Simulation summary

## In in I4/mmm, at 0.5 GPa
WC results
resistivity times mean free path, ρλ (in the basal plane): 6.811 10⁻¹⁶ Ω m²
resistivity times mean free path, ρλ (along c): 7.576 10⁻¹⁶ Ω m²

## ordered Sc0.5Al0.5YN2 in Cmmm
LDA results
computed smallest direct gap: 0.249 eV

## LiYS2 in R-3m
LDA results
shear modulus (Hill average): 35.14 GPa
Young's modulus (Hill average): 87.55 GPa
elastic constant C11: 128.0 GPa
elastic constant C12: 35.94 GPa
elastic constant C13: 29.09 GPa

## K2PdF4 in P4/mmm
PBEsol results
volume: 18 Å³ per atom

## NbRu2Al in Fm-3m
AM05 results
density of states within about 0.2 eV of the Fermi level: 0.083 states/eV per atom

## B2AsSb in P-4m2, +2% biaxial strain in the (100) plane
rev-vdW-DF2 results
volume: 17 Å³ per atom

## low cristobalite (SiO2)
HSE06@PBE results
computed smallest direct gap: 7.409 eV
experimental value: SiO2 (P42/mnm): optical gap = 8.75 eV (single crystal, 290 K, optical absorption threshold)

## ordered Sb0.5PAs0.5Al in P3m1
PET-MAD-S 1.6 (machine-learned potential) results
remark: doubtful: the cell is unstable against strain in DFT
elastic constant C11: 107.6 GPa
elastic constant C12: 39.52 GPa
elastic constant C13: 21.23 GPa
elastic constant C33: 89.07 GPa
elastic constant C44: -23.59 GPa

## NaZnP in P4/nmm
PBEsol results
shear modulus (Hill average): 28.97 GPa
Young's modulus (Hill average): 72.71 GPa
elastic constant C11: 116.2 GPa
elastic constant C12: 18.69 GPa
elastic constant C13: 24.81 GPa

## defect chalcopyrite HgGa2Se4
WC results
mean electron effective mass: 0.10 electron masses

## BeH2 in P3121
PET-OMAD-S (machine-learned potential) results
bulk modulus: 29 GPa

## 2H-SiC in P63mc, at 3 GPa
PET-MAD-S 1.6+D3(BJ) (machine-learned potential) results
remark: without LO-TO splitting
highest zone-center phonon frequency: 847 cm⁻¹
experimental value: SiC (3C (zinc blende), F-43m) at ambient pressure: highest zone-centre phonon = 797.5 cm⁻¹ (292 K, FTIR reflectance)

## rocksalt RbF in Fm-3m
PBE results
bulk modulus: 25 GPa
experimental value: bulk modulus = 26.2 GPa (rocksalt, 293 K)

## Mg3P2 in P-3m1
PET-OMat-S (machine-learned potential) results
lowest optical phonon at the zone centre (negative if imaginary): 143.6 cm⁻¹
mean lattice thermal conductivity at 300 K: 2.345 W/(m K)
lattice thermal conductivity across the c axis at 300 K: 2.297 W/(m K)
lattice thermal conductivity along the c axis at 300 K: 2.440 W/(m K)
mean lattice thermal conductivity at 300 K with a single isotope of each element: 2.364 W/(m K)

## Nb, +0.75% biaxial strain in the (001) plane
PBEsol results
resistivity times mean free path, ρλ (in the basal plane): 3.879 10⁻¹⁶ Ω m²
resistivity times mean free path, ρλ (along c): 3.802 10⁻¹⁶ Ω m²
energy relative to the unstrained cell: 1.375 meV/atom
mean in-plane stress, positive in tension: 1.775 GPa

## Ir, +3% biaxial strain in the (001) plane
GFN1-xTB (tight binding) results
energy relative to the unstrained cell: 30.19 meV/atom
mean in-plane stress, positive in tension: 9.854 GPa